How well do first-principles methods describe LaNi2Si (R-3m)?

Lattice constant a. Calculations give 3.973 Å with PBEsol and 3.987 Å with r2SCAN. Measurements give 4.026 Å (SrCu2Ga type, rhombohedral, single crystal, 300 K, hexagonal setting, single-crystal XRD).

Volume. Calculations give 18.8 Å³/atom with vdW-DF2, 17.5 Å³/atom with PET-OMat-S (machine-learned potential), 17.64 Å³/atom with PW91, 17.89 Å³/atom with rVV10, 17.28 Å³/atom with rev-vdW-DF2, 17.34 Å³/atom with CHGNet 0.3.0 (machine-learned potential), 17.28 Å³/atom with HSE06, 17.24 Å³/atom with PET-MAD-S 1.6 (machine-learned potential), 17.18 Å³/atom with HISS, 16.57 Å³/atom with LDA, 17.64 Å³/atom with PBE, 17.62 Å³/atom with MACE-MPA-0 (machine-learned potential), 17.36 Å³/atom with r2SCAN and 16.93 Å³/atom with PBEsol. Experiment gives 17.63 Å³/atom (293 K, diffraction).

Lattice constant c. Calculations give 14.87 Å with PBEsol and 15.1 Å with r2SCAN. Experiment gives 15.066 Å (293 K, diffraction).